First-principles data

vdW-DF-C09 predicts that MgZn$_3$O$_4$ in P3m1, No. 156 (ε$_{biax}$ = -1.5% in the (10$\bar{1}$0) plane) has a conduction-band effective mass of 0.20 m0.
DFT (PBEsol) predicts that Li2VNbO6 in Fm-3m (remark: doubtful) has a conduction-band effective mass of 0.38 m0.
DFT (LDA) gives PbSe in Cmcm, No. 63 a conduction-band effective mass of 0.11 m0. Measurements on PbSe (NaCl type, Fm-3m) find an electron mass of 0.3 m_e (300 K, density-of-states).
DFT (PBE) gives CaGaGeH in P3m1, No. 156 (ε$_{biax}$ = +2% in the (0001) plane) (remark: doubtful) a conduction-band effective mass of 0.20 m0.
PBE+D3 predicts that orthorhombic MgGeN2 in Pna21 has a conduction-band effective mass of 0.24 m0.
DFT (PBEsol) gives alpha-Cr$_2$O$_3$ (+1% biaxial strain parallel to (11$\bar{2}$0), zero out-of-plane strain) a conduction-band effective mass of 1.86 m0.
DFT (PBE) predicts that Zr$_2$TiSiO$_8$ in Cmmm, No. 65 (remark: doubtful) has a conduction-band effective mass of 1.60 m0.
DFT (PBE) gives LaLuAl$_2$O$_6$ in P$\bar{3}$m1, No. 164 (ε$_{biax}$ = +1.5% in the (11$\bar{2}$0) plane) a conduction-band effective mass of 0.38 m0.
PBE+D3 predicts that sinoite (Si$_2$N$_2$O) (+3% biaxial strain parallel to (100), zero out-of-plane strain) has a conduction-band effective mass of 0.44 m0.
PBE+D3(BJ) predicts that elpasolite K$_2$NaAlF$_6$ (ε$_{biax}$ = +2% in the (111) plane) has a conduction-band effective mass of 0.54 m0.
DFT (PBEsol) predicts that Al$_2$Se$_3$ in R3, No. 146 (+2.25% biaxial strain parallel to (0001), zero out-of-plane strain) has a conduction-band effective mass of 0.17 m0.
DFT (PBE) predicts that Na$_2$TaNbO$_6$ in P4/mmm, No. 123 (-4.5% biaxial strain parallel to (001), zero out-of-plane strain) (remark: doubtful) has a conduction-band effective mass of 0.36 m0.
DFT (PBE) predicts that Ga$_5$PAs$_4$ in I$\bar{4}$, No. 82 has a conduction-band effective mass of 0.03 m0.
WC gives Cu$_2$Cd$_3$P$_{10}$ in R3m, No. 160 (+0.5% [1$\bar{1}$00] uniaxial strain) (remark: doubtful) a conduction-band effective mass of 0.23 m0.
r2SCAN+rVV10 gives Mo$_3$WTe$_8$ in Imm2, No. 44 (remark: doubtful) a conduction-band effective mass of 0.50 m0.
DFT (PBEsol) predicts that ScInAlN$_3$ in Imm2, No. 44 (+2.4% [001] uniaxial strain) has a conduction-band effective mass of 0.52 m0.
PW91 gives rock-salt AgBr in Fm$\bar{3}$m, No. 225 (ε$_{biax}$ = +1% in the (111) plane) a conduction-band effective mass of 0.20 m0. When unstrained AgBr (Fm-3m) is measured, the electron mass is 0.215 m_e.
optB88-vdW predicts that SnPb$_4$SSe$_4$ in C2/m, No. 12 (remark: doubtful) has a conduction-band effective mass of 0.13 m0.
DFT (PBEsol) gives Pb$_5$STe$_4$ in I4/mmm, No. 139 (+2% biaxial strain parallel to (001), zero out-of-plane strain) a conduction-band effective mass of 0.17 m0.
DFT (LDA) predicts that Li$_2$ScSbS$_4$ in C2/m, No. 12 has a conduction-band effective mass of 0.85 m0.
DFT (PBEsol) gives a freestanding sheet of GeP a conduction-band effective mass of 0.25 m0.
vdW-DF-C09 predicts that CdCl2-type NiCl$_2$ in R$\bar{3}$m, No. 166 (ε$_{biax}$ = -1% in the (0001) plane) (remark: doubtful) has a conduction-band effective mass of 1.46 m0.
DFT (PBEsol) predicts that Li$_8$PbO$_6$ in R$\bar{3}$, No. 148 (ε$_{biax}$ = -2% in the (11$\bar{2}$0) plane) has a conduction-band effective mass of 0.70 m0.
revPBE+D3(BJ) predicts that SnGeSi2O8 in Pm (at 7.5 GPa) has a conduction-band effective mass of 0.34 m0.